ordered Ga0.4In0.2Al0.4N (R3m) by PBEsol → conduction-band effective mass 0.30 m_e
LaLuAl2O6 (Imm2) by revTPSS → theoretical lowest direct bandgap 4.357 eV
ordered Mg0.6Zn0.4O (R-3m) by LAK → conduction-band effective mass 0.35 m_e
cubic Na3SbSe4, -1.2% (001) biaxial strain by SevenNet-0 (machine-learned potential) → strain-induced change in total energy 0.788 meV per atom, mean biaxial stress (tension positive) -0.397 GPa
CoSi (F-43m) by rSCAN → V/N 16.2 Å³ per atom
BaZr2O5 (C2/m) by SevenNet-0+D3(BJ) (machine-learned potential) → ΔE_f -3.31 eV per atom
LiLaVO4 (P4/nmm), AFM stacking of FM (100) layers by PBEsol+U → V/N 11.6 Å³ per atom
trigonal Te (P3121), +2% biaxial strain in the (0001) plane, other dimensions held by PBEsol+D3(BJ) (remark: without LO-TO splitting) → top zone-centre optical mode 126 cm⁻¹ [measured: unstrained Te (crystalline tellurium, P3121): highest zone-centre phonon = 142 cm⁻¹ (Raman scattering)]
ordered In0.5Ga1.5O3 (Cm), +1% (001) biaxial strain by HSE06@PBE → theoretical lowest direct bandgap 3.151 eV [measured: In0.5Ga1.5O3 (alloy, monoclinic beta-Ga2O3 type (dominant), C2/m): band gap = 4.55 eV (film)]
ordered Rb0.5K0.5PbI3 (P4/mmm) by MACE-MPA-0 (machine-learned potential) → V/N 52.1 Å³ per atom
WRu3O8 (Pmmm), -0.5% (001) biaxial strain by r2SCAN → V/N 10.6 Å³ per atom
ordered GaP0.2As0.8 (R3m), +0.5% (0001) biaxial strain by LDA → conduction-band effective mass 0.03 m_e
ordered In0.125Ga0.875P (P3m1) by LDA → unit-cell parameter a 3.837 Å, unit-cell edge length c 25.38 Å, density 4.364 g/cc, average nearest-neighbor distance ⟨d_NN⟩ 2.350 Å, shortest bond length from P to its first coordination sphere 2.327 Å, maximum first-shell P–neighbour separation r_max 2.514 Å
LiIn3 (P6_3/mmc) by PBE → ΔE_f -0.14 eV per atom
VCrB7C (Pm), +1.5% (001) biaxial strain by r2SCAN → density of states within about 0.2 eV of the Fermi energy 0.123 states/eV per atom
ordered Sn3Mg0.5Zn0.5O4, free-standing 2D crystal, in-plane strain: +4%, biaxial by PBEsol (remark: doubtful) → directional harmonic mean hole mass ⟨1/m_h*⟩⁻¹ 4.548 m_e